Calculated properties

Q: What does PET-OMAD-S (machine-learned potential) give for a nanosheet of tantalum(IV) telluride (TaTe2)?
A: The mean in-plane Young's modulus of the sheet is 47.71 N/m.

Task: estimate the PBEsol result for orthorhombic Ti2YKO6 [Amm2, no. 38].
Answer: calculated band gap 2.14 eV

Task: estimate the PBE result for tetragonal Fe2HfBaSi2 [P4mm, no. 99] (+1.6% biaxial strain in the (100) plane).
Answer: volume 21.1 Å³ per atom

Task: estimate the r2SCAN result for tetragonal CdHg4SeTe4 [I-4, no. 82].
Answer: density 7.288 g/cm³, mean distance to the nearest neighbour 2.768 Å, lattice constant a 10.27 Å, lattice constant c 6.502 Å and mean distance from the Cd site to its 4 nearest neighbours 2.833 Å

Task: estimate the EAM (force field) result for monoclinic Mo4TaTi [P2/m, no. 10] (+0.75% biaxial strain in the (001) plane).
Answer: energy relative to the unstrained cell 2.063 meV/atom and mean in-plane stress, positive in tension 2.701 GPa

Task: estimate the mBJ result for MgSnZn2O4 [P-42m] (+1.6% uniaxial strain along [001]) (remark: doubtful).
Answer: hole mass (harmonic mean over directions) 2.001 m_e

Q: What does PBEsol give for YAl2BO6 [R32]?
A: The hole mass (harmonic mean over directions) is 1.634 m_e.

Task: estimate the HSE06@PBE result for vacancy-ordered double perovskite cesium hexachlorostannate(IV) [Fm-3m, no. 225] (+1.6% uniaxial strain along [001]).
Answer: calculated band gap 3.96 eV
When unstrained Cs2SnCl6 (vacancy-ordered double perovskite, Fm-3m) is measured, the band gap is 3.9 eV.

Q: What does r2SCAN give for BaLiAgGeSe4 [I-4] (+1% uniaxial strain along [001]) (remark: without LO-TO splitting)?
A: The highest zone-center phonon is 314 cm⁻¹.

Task: estimate the LDA result for orthorhombic TaTiO4 [Cmmm, no. 65] (-1% biaxial strain in the (100) plane).
Answer: calculated band gap 0.00 eV

Task: estimate the SevenNet-l3i5 (machine-learned potential) result for beta-zinc diphosphate.
Answer: volume 11.2 Å³ per atom
When Zn2P2O7 (C2/c) is measured, the volume is 11.02 Å³/atom (350 K, diffraction).

Task: estimate the WC result for greenockite (cadmium(II) sulfide).
Answer: calculated smallest direct gap 1.059 eV
Experimentally, it has a band gap of 2.4 eV (295 K).

Q: What does SevenNet-l3i5 (machine-learned potential) give for rhombohedral SiGe [R-3m, no. 166] (-1% biaxial strain in the (0001) plane)?
A: The energy relative to the unstrained cell is 2.282 meV/atom and the mean in-plane stress, positive in tension is -1.694 GPa.

Q: What does optB86b-vdW give for AgCuTa2O6 [R32] (+1% uniaxial strain along [0001], other dimensions held) (remark: doubtful: it includes the strain energy of another functional's geometry)?
A: The energy relative to the unstrained cell is -0.974 meV/atom.

Task: estimate the PBEsol+D3 result for a sheet of CdI2.
Answer: calculated smallest direct gap 2.756 eV

Task: estimate the PBEsol result for rhombohedral Al3GaZnMgO8 [R3m, no. 160] (+1.6% biaxial strain in the (0001) plane).
Answer: volume 10.0 Å³ per atom

Q: What does SCAN give for Rb2SnAs2 [Ibam] (on the lattice of Cs2SnAs2)?
A: The calculated band gap is 0.90 eV.

Q: What does WC give for trigonal Mo5W3N8 [P-3m1, no. 164]?
A: The calculated band gap is 0.00 eV.

Task: estimate the PET-OMAD-S (machine-learned potential) result for hexagonal AgBPb [P63/mmc, no. 194].
Answer: formation energy 1.15 eV per atom

Q: What does r2SCAN give for trigonal Al3PAs2 [P3m1, no. 156] (-2.4% biaxial strain in the (0001) plane)?
A: The energy relative to the unstrained cell is 15.28 meV/atom and the mean in-plane stress, positive in tension is -4.713 GPa.

Q: What does PBE+U give for monoclinic MnCr2Ba3O9 [C2, no. 5]?
A: The largest spin moment on one atom is 3.050 μB.

Q: What does PW91 give for hexagonal Y166 (YMn6Sn6) [P6/mmm, no. 191] (+2.4% uniaxial strain along [0001], other dimensions held)?
A: The magnetic moment is 1.04 μB per atom.

Task: estimate the PBE result for B2 FeCo.
Answer: density of states within about 0.2 eV of the Fermi level 0.720 states/eV per atom, mean Fermi velocity 3.878 10⁵ m/s, spin polarisation near the Fermi level -56.55 % and largest spin moment on one atom 2.750 μB
As measured, it has an ordered moment of 2.9 μB (for Fe, ordered alloy, neutron diffraction and magnetometer).

Q: What does PBE give for monoclinic Sn3InAu [Cc, no. 9] (+1% biaxial strain in the (100) plane, other dimensions held)?
A: The density of states within about 0.2 eV of the Fermi level is 0.440 states/eV per atom and the mean in-plane stress, positive in tension is 0.971 GPa.